Computed values

1. triclinic In2O16Rb2Te6 [P-1]: vdW-DF3-opt2 unit-cell parameter a 5.782 angstrom, length of lattice vector b 7.557 angstrom, c-axis length 11.106 angstrom, interaxial angle alpha 79.88 deg, beta 89.26 deg, unit cell angle ∠(a, b) 69.65 deg
2. Nb5Si3 [I4/mcm]: BLYP unit-cell parameter a 6.683 angstrom, c-axis length 12.077 angstrom [measured: a = 10.02, c = 5.069 Å (β, W5Si3 type (D8m))]
3. cubic NiSbTi [F-43m]: PBE+D3 unit-cell parameter a 5.873 angstrom [measured: a = 5.872 Å (diffraction)]
4. hexagonal Cu2La [P6/mmm]: BLYP unit-cell parameter a 4.401 angstrom, c-axis length 3.984 angstrom [measured: a = 4.346, c = 3.82 Å (300 K, powder X-ray diffraction)]
5. Nd2Te3 [Pnma]: revPBE+D3 unit-cell parameter a 12.194 angstrom, length of lattice vector b 4.347 angstrom, c-axis length 11.756 angstrom [measured: a = 12.186, b = 4.387, c = 11.869 Å (153 K, diffraction, on the paper's own axes)]
6. defect chalcopyrite Ga2Se4Zn [I-4]: OFR2 unit-cell parameter a 5.512 angstrom, c-axis length 10.861 angstrom [measured: a = 5.496, c = 10.99 Å (defect chalcopyrite, 298 K, structure uncertain)]
7. β-AuTi3 [Pm-3n]: r²SCAN+D4 unit-cell parameter a 5.077 angstrom [measured: a = 5.094 Å (A15)]
8. ErAu2 [I4/mmm]: HSE06+D3 unit-cell parameter a 3.612 angstrom, c-axis length 8.845 angstrom [measured: a = 3.665, c = 8.932 Å (CaC2 type)]
9. tetragonal Al3Zr: DFT (PBE) unit-cell parameter a 4.016 angstrom, c-axis length 17.327 angstrom [measured: a = 4.014, c = 17.315 Å (powder X-ray diffraction)]
10. rhombohedral GeO4Zn2: HSE06 hybrid DFT unit-cell parameter a 14.314 angstrom, c-axis length 9.542 angstrom [measured: a = 14.27, c = 9.581 Å (diffraction)]
11. alpha-Ge: r2SCAN meta-GGA unit-cell parameter a 5.673 angstrom [measured: a = 5.66 Å]
12. Ni3Ti-type HfPd3: DFT (PBE) unit-cell parameter a 5.665 angstrom, c-axis length 9.290 angstrom [measured: a = 5.595, c = 9.192 Å (DO24)]